crystal & space group & system & measured & functional & volume [Å³/atom] \\
\hline
zincblende cadmium sulphide & F-43m & at 6 GPa & CdS (F-43m) at ambient pressure: volume 24.81 Å³/atom (diffraction) & DFT (PBE) & 23.9 \\
fcc elemental silver & - & - & volume 16.87 Å³/atom (diffraction) & DFT (PBEsol) & 16.7 \\